DFT results

Sb₂B₂P₃As (space group P3m1) by rSCAN -> mean atomic volume 18.5 Å³ per atom
BaYCo2O5 (space group P4/mmm), spins alternating (001) planes by r²SCAN -> mean atomic volume 12.4 Å³ per atom; vs measured: BaYCo2O5 (P4/mmm): volume = 12.61 Å³/atom (diffraction)
Ti₂P₂O₉ (space group P2₁/c), uniaxial strain ∥ [010]: -0.8% by PBEsol -> mean atomic volume 15.3 Å³ per atom; vs measured: unstrained Ti2P2O9 (P-1): volume = 14.88 Å³/atom (diffraction)
CrNi₆Sn (space group P4/mmm), uniaxial strain ∥ [001]: +2% by PET-OMat-S (machine-learned potential) -> mean atomic volume 12.1 Å³ per atom
Ta₃O₈ (space group Pmma), uniaxial strain ∥ [010]: +0.75% by r²SCAN -> mean atomic volume 13.5 Å³ per atom; vs measured: unstrained Ta3O8 (Pmma): volume = 13.02 Å³/atom (diffraction)
Cu₂ZnSiSSe₃ (space group Cm), Cm-ordered, unlike-pair fraction 67% by r²SCAN -> mean atomic volume 20.3 Å³ per atom
1T-silicon ditelluride (space group P-3m1), uniaxial strain ∥ [1-100]: +1.2% by HSE06+D3(BJ) -> mean atomic volume 25.4 Å³ per atom
spinel nickel germanate by WC -> mean atomic volume 9.9 Å³ per atom
Pt5Ag4 (space group I4/m) by PBEsol -> mean atomic volume 15.7 Å³ per atom
CsLaCdTe₃ (space group Cmcm), uniaxial strain ∥ [100]: +0.75% by HSE06 -> mean atomic volume 41.4 Å³ per atom; vs measured: unstrained CsLaCdTe3 (Cmcm): volume = 39.28 Å³/atom (293 K, diffraction)
Ag₄InSn₂Sb (space group I4/mmm) by r²SCAN -> mean atomic volume 23.6 Å³ per atom
Ta₂W₅ (space group R-3m) by OFR2 -> mean atomic volume 16.2 Å³ per atom
KRbCd₂Ru₂Cl₁₂ (space group C2) by PBEsol -> mean atomic volume 28.4 Å³ per atom
Tl₂CuCl₂Br₂ (space group I4/mmm), (110) plane strained biaxially by +2% by MACE-MPA-0 (machine-learned potential) -> mean atomic volume 30.3 Å³ per atom
AuAgO2 (space group R-3m) by PBEsol -> mean atomic volume 15.0 Å³ per atom
ZrFe₂Sb (space group P6₃/mmc) by r²SCAN+rVV10 (remark: not the ground state) -> mean atomic volume 16.7 Å³ per atom
TiMn₅Ge₂ (space group P-4m2), 12 GPa by PET-OMat-S (machine-learned potential) -> mean atomic volume 11.5 Å³ per atom
HfTaS₂Se₂ (space group C2/m), (100) plane strained biaxially by -1.5% by r²SCAN+D3(BJ) -> mean atomic volume 21.7 Å³ per atom
Zn₄O₃S (space group I-42m), uniaxial strain ∥ [110]: -0.8% by HSE06 -> mean atomic volume 13.7 Å³ per atom
Au₇Al (space group Fm-3m) by PBEsol -> mean atomic volume 16.8 Å³ per atom
NiGaSi₂O₆ (space group R3), R3-ordered, unlike-pair fraction 46% by MACE-MPA-0 (machine-learned potential) -> mean atomic volume 10.1 Å³ per atom
CrFe₂AuN (space group P4/mmm) by PET-OMat-S (machine-learned potential) -> mean atomic volume 11.7 Å³ per atom
Ta3W13 (space group Amm2), at 2.5 GPa by r²SCAN -> mean atomic volume 16.2 Å³ per atom
Li₂ZnGeTe₄ (space group I-42m) by HSE06 -> mean atomic volume 29.5 Å³ per atom